At the DFT (r2SCAN) level, a (041)-oriented surface of MAB phase Mn₂AlB₂ shows a work function of 4.63 eV.
At the DFT (r2SCAN) level, BaFeAs₂ (space group Imm2, orthorhombic) shows a bulk modulus of 53 GPa.
According to r²SCAN+rVV10, Y₂Cr₂S₅ (space group P2₁/c, monoclinic) has a formation energy of -1.72 eV per atom.
At the r²SCAN+U level, Ba2Ni2O5 (space group R-3m) shows a density of 5.45 g/cm³ and an energy above competing phases of 151 meV/atom.
According to DFT (r2SCAN), V₂O (space group C2/m, monoclinic) has a formation energy of -1.54 eV per atom. In the lab, V2O (monoclinic) shows a formation enthalpy of -458 kJ/mol (298 K).
According to the RPA on the volume (on r²SCAN's orbitals), soddyite (U₂SiO₈·2H₂O) has a volume by the RPA of 12.52 Å³ per atom. When it is measured, the volume is 12.83 Å³/atom (diffraction).
At the r²SCAN+U level, LaCrO3 (space group Pnma) shows a volume of 11.8 Å³ per atom. Experiment gives it a volume of 11.76 Å³/atom (293 K, diffraction).
According to DFT (r2SCAN), Ni₃AlO₆ (space group R3, rhombohedral) (remark: the magnetic order is undecided) has a net magnetic moment of 0.30 μB per atom.
At the r²SCAN+U+rVV10 level, delafossite CuFeO₂ (space group R3̄m, rhombohedral) shows a bulk modulus of 165 GPa. As measured, it has a bulk modulus of 156 GPa (3-layer polytype, powder, high-pressure XRD to 10 GPa).
According to DFT (r2SCAN), LaIn₃O₆ (space group P2₁/c, monoclinic) has a volume of 13.8 Å³ per atom.
At the DFT (r2SCAN) level, Co₃Cu₃H₂ (space group P3̄m1, trigonal) shows a formation energy of 0.09 eV per atom.
According to DFT (r2SCAN), Zn2GeO3 (space group P21/c) has a density of 5.17 g/cm³, an energy above competing phases of 52 meV/atom and a cohesive energy of 4.07 eV/atom.